DFT results

| Crystal | Symmetry | System | Method | Remark | Result | observed |
|---|---|---|---|---|---|---|
| RbLuS2 | R-3m | on the lattice of CsLuS2 | LDA | - | electron effective mass 0.53 m_e | - |
| CuBiSeCl2 | Cmcm | +1.6% biaxial strain in the (001) plane | rev-vdW-DF2 | doubtful | mean in-plane stress, positive in tension 0.841 GPa | - |
| MnBi | P63/mmc | spins alternating (10-10) planes | PBE | - | volume 23 Å³/atom | MnBi (P63/mmc): volume 24.50 Å³/atom (diffraction) |
| NaLiSc$_{2}$Te$_{4}$ | P4/mmm, tetragonal | - | PBE | - | lattice constant a 6.030 Å; lattice constant c 5.851 Å; density 4.920 g/cm³; mean distance to the nearest neighbour 2.925 Å | - |